DFT results

carbon diselenide (CSe₂) [Cmce], pressure: 3 GPa | PBEsol+D3 | calculated direct gap E_g,dir: 1.406 eV
Li2UO4 [Cmmm] | MS-PBEl | volume: 13.1 A^3/atom; vs observed: Li2UO4 (Pnma): volume 11.73 Å³/atom (diffraction)
Hf3Ni3Ge2Si [P-62m] | r2SCAN | volume: 14.9 A^3/atom
krypton (Kr) [P6₃/mmc], pressure: 0.5 GPa | r2SCAN+D3(BJ) | average electron effective mass: 0.44 m_0; vs observed: Kr (solid, Fm-3m) at ambient pressure: electron mass 0.5 m_e (from Wannier series of methyl iodide impurity, impurity absorption spectra)